| Crystal | Space group | Case | observed | Theory | Calculated minimum direct band gap [eV] |
|---|---|---|---|---|---|
| zinc telluride (ZnTe) | - | - | band gap 2.26 eV (bulk) | HSE06@PBE | 1.917 |
| BaPI | Cc, no. 9 | - | - | PBE | 0.329 |
| sulvanite-type copper niobium sulfide | - | uniaxial [001] strain of -1% | - | PBEsol | 2.057 |
| ordered AlAs0.25P0.75 | P-43m, no. 215 | (111)-plane biaxial strain: +1.5%, cell clamped out of plane | - | GW (G₀W₀@PBE) | 1.884 |
| wurtzite AlSb | P63mc | - | AlSb (F-43m): smallest direct gap 2.2 eV | GW (G₀W₀@LDA) | 1.327 |
| Ga2AlN3 | P3m1 | -2.4% uniaxial strain along [11-20] | Ga2AlN3 (alloy, P63mc): band gap 4.09 eV (film, photoluminescence peak) | r2SCAN+D3(BJ)-ATM | 3.006 |
| calcium zirconate (CaZrO3) | P3m1, no. 156 | (0001)-plane biaxial strain: +2%, cell clamped out of plane | - | GLLB-SC | 6.523 |
| cuprite (cuprous oxide) | - | - | band gap 2.16 eV | PBE0 | 2.642 |
| ordered ZnS0.5Se0.5 | P3m1, no. 156 | - | - | PBE | 1.394 |
| cubic YOF | F-43m | - | YOF (R-3m): band gap 7.2 eV (powder) | GW (G₀W₀@PBE) | 8.043 |
| ZnGeO2 | P4/nmm, no. 129 | - | - | HSE06@PBE | 3.028 |
| Ga5AlN6 | Cm, no. 8 | -3.6% [010] uniaxial strain, lateral dimensions fixed | - | HSE06@PBE | 3.402 |